- Li7Sn2 in No. 74: r²SCAN ΔHf -0.36 eV atom⁻¹ [measured: Li7Sn2 (Cmmm): formation enthalpy = -360.9 kJ/mol (powder, calorimetry)]
- Y3Ir2 in No. 127: r²SCAN ΔHf -0.76 eV atom⁻¹
- LiTlZnSe2 in No. 156: r²SCAN ΔHf -0.88 eV atom⁻¹
- hexagonal Nb5Ge3: r²SCAN ΔHf -0.48 eV atom⁻¹
- MgRu in No. 221: GGA-PBE ΔHf 0.27 eV atom⁻¹
- YFe2SiC in No. 63: r²SCAN ΔHf -0.45 eV atom⁻¹
- NaPb in R-3m: r²SCAN ΔHf -0.23 eV atom⁻¹ [measured: NaPb (I41/acd): formation enthalpy = -0.239 eV/atom (298 K)]
- MnCoB8 in No. 18: r²SCAN ΔHf -0.11 eV atom⁻¹
- Sr2CrRuO6 in No. 123: r²SCAN ΔHf -2.36 eV atom⁻¹
- K2PbCuCl6 in No. 14: r²SCAN+rVV10 ΔHf -1.57 eV atom⁻¹
- NaUS2 in No. 166: GGA-PBE ΔHf -1.37 eV atom⁻¹
- AcAsTe in No. 62: r²SCAN ΔHf -1.49 eV atom⁻¹
- BaMgF4 in No. 88: r²SCAN0 ΔHf -4.03 eV atom⁻¹
- YbCuAs in No. 194: r²SCAN ΔHf -0.96 eV atom⁻¹
- ZrMnSiH in P4/nmm, no spin: GGA-PBE ΔHf -0.51 eV atom⁻¹
- Ag2Cr2O7 in No. 2: r²SCAN+U ΔHf -1.27 eV atom⁻¹ [measured: formation enthalpy = -1218 kJ/mol (298 K)]
- Sr2ZnH6 in No. 225: r²SCANh ΔHf -0.44 eV atom⁻¹
- Sr2As2O3Se2 in No. 5: r²SCAN ΔHf -1.79 eV atom⁻¹
- Ca2CoRuO6 in No. 12: r²SCAN+U+rVV10 ΔHf -2.11 eV atom⁻¹
- U2ReH6 in Fm-3m, no spin: GGA-PBE ΔHf 0.01 eV atom⁻¹
- VCoB8 in No. 10: GGA-PBE ΔHf -0.22 eV atom⁻¹
- BOF in No. 29, NM calculation: r²SCAN+rVV10 ΔHf -2.80 eV atom⁻¹ [measured: B3O3F3 (phase not stated): formation enthalpy = -2454 kJ/mol (298.15 K, solution calorimetry)]
- La3Rh2 in No. 148: r²SCAN ΔHf -0.68 eV atom⁻¹
- LaLuO3 in Cmcm: HSE ΔHf -3.52 eV atom⁻¹